DFT-r2SCAN gives corundum-type dititanium trioxide (space group R-3c) (-0.5% (10-10) biaxial strain) (remark: doubtful) a density of states within about 0.2 eV of the Fermi energy of 0.342 states/eV per atom. DFT-PBEsol predicts that ZrTa2NbN4 (space group Cmmm) (at 3 GPa) has a density of states within about 0.2 eV of the Fermi energy of 0.384 states/eV per atom. DFT-r2SCAN predicts that In2Co3Te2 (space group R-3m) has a density of states within about 0.2 eV of the Fermi energy of 0.423 states/eV per atom, a DOS spin polarization near E_F of -30.34 % and a maximum spin magnetic moment on a single atom of 1.413 Bohr magnetons. rVV10 predicts that ThRu3Si2 (space group P6/mmm) has a density of states within about 0.2 eV of the Fermi energy of 0.636 states/eV per atom. DFT-r2SCAN gives SnSi7 (space group P3m1) (on the lattice of GeSi7) a density of states within about 0.2 eV of the Fermi energy of 0.082 states/eV per atom. DFT-r2SCAN gives HfTi4N5 (space group I4/m) (+3% uniaxial strain along [001], other dimensions held) a density of states within about 0.2 eV of the Fermi energy of 0.430 states/eV per atom, a strain energy of 14.79 meV atom⁻¹ and an axial stress under uniaxial loading (tensile positive) of 15.53 GPa. DFT-PBE gives bct indium metal (under 2 GPa) a density of states within about 0.2 eV of the Fermi energy of 0.455 states/eV per atom, a mean Fermi speed of 14.86 10⁵ m/s, a ħω_p (directional average) of 10.51 eV, a free-carrier plasma energy in the ab plane of 10.66 eV, a Drude plasma frequency for light polarized along c of 10.21 eV and a directionally averaged resistivity–mean free path product of 7.119 10⁻¹⁶ Ω m². Measurements on In (I4/mmm) at ambient pressure find a plasma energy of 10.9 eV (unrestricted Drude plus two-Lorentz fit). optB88-vdW predicts that WZrN2 (space group Pmma) (on the lattice of WMoN2) has a density of states within about 0.2 eV of the Fermi energy of 0.249 states/eV per atom. DFT-PBEsol predicts that Ir (space group Im-3m) has a density of states within about 0.2 eV of the Fermi energy of 1.865 states/eV per atom, a mean Fermi speed of 3.664 10⁵ m/s, a DOS spin polarization near E_F of -11.00 %, a maximum spin magnetic moment on a single atom of 0.411 Bohr magnetons and a total energy with respect to the face-centered cubic phase of 667.0 meV atom⁻¹. DFT (LDA) predicts that Cu4TlSe3 (space group P4/mmm) (ε = -3% along [001], all other strain components zero) has a density of states within about 0.2 eV of the Fermi energy of 0.321 states/eV per atom, a strain energy of 4.522 meV atom⁻¹ and an axial stress under uniaxial loading (tensile positive) of -2.735 GPa. DFT-PBEsol gives KLaIrO4 (space group I4mm) (+0.75% biaxial strain in the (110) plane) a density of states within about 0.2 eV of the Fermi energy of 0.526 states/eV per atom, a strain energy of 1.075 meV atom⁻¹ and a mean in-plane stress (negative in compression) of 1.796 GPa. SCAN predicts that Re7W (space group Pmmm) has a density of states within about 0.2 eV of the Fermi energy of 0.688 states/eV per atom.